With GW (G0W0@PBE), we obtain for HfTiO4 (P-4m2) a computed E_gap of 3.9 eV. When HfTiO4 (orthorhombic, Pbcn) is measured, the optical gap is 3.42 eV (film, as deposited, indirect allowed transition, XPS Hf:Ti 0.48:0.52, optical absorption).
Calculations on Ge₂SSe (Amm2) with LDA yield a cell volume per atom of 20 Å3/atom.
With SevenNet-0 (machine-learned potential), we obtain for Cu5NiSn2 (Pmm2) (-0.8% uniaxial strain along [010]) a cell volume per atom of 14 Å3/atom.
With GFN1-xTB (tight binding), we obtain for N₄PbSi₂ (P2₁/m) a cell volume per atom of 14 Å3/atom.
Calculations on face-centered cubic Cu with PW91 yield a density of states within about 0.2 eV of the Fermi energy of 0.306 states/eV per atom and an average Fermi velocity of 10.83 10⁵ m/s.
Calculations on SZn (P6₃/mmc) with MACE-MPA-0+D3(BJ) (machine-learned potential) yield a cell volume per atom of 16 Å3/atom. In the lab, SZn (P63mc) shows a volume of 19.81 Å³/atom (diffraction).
Calculations on Hg₆Mo (Fm3̄m) with BLYP (remark: doubtful) yield a density of states within about 0.2 eV of the Fermi energy of 0.139 states/eV per atom.
Calculations on SrCa2Cu3O6 (Cmmm) with MACE-MPA-0 (machine-learned potential) yield a cell volume per atom of 13 Å3/atom.
Calculations on LaNi₂PbS₆ (Fm3̄m) with PET-OMat-S (machine-learned potential) yield a lowest optical phonon frequency at Γ (imaginary shown as negative) of -148.8 cm^-1.
With GFN1-xTB (tight binding), we obtain for As₃Ga₇P₄ (R3) (under biaxial strain of +1% in the (0001) plane, other dimensions fixed) an energy difference ΔE with respect to the unstrained lattice of 2.145 meV atom⁻¹ and an average of the two in-plane principal stresses (tension taken as positive) of 1.471 GPa.
Calculations on CN₃Nb₄ (P3̄m1) (+1% [0001] uniaxial strain) with SevenNet-0 (machine-learned potential) yield an energy difference ΔE with respect to the unstrained lattice of 1.074 meV atom⁻¹ and a longitudinal stress in uniaxial tension (+) or compression (−) of 3.020 GPa.
Calculations on GeMgO₂ (P4mm) with rev-vdW-DF2 yield a mh* (harmonic average over directions) of 1.465 m_0.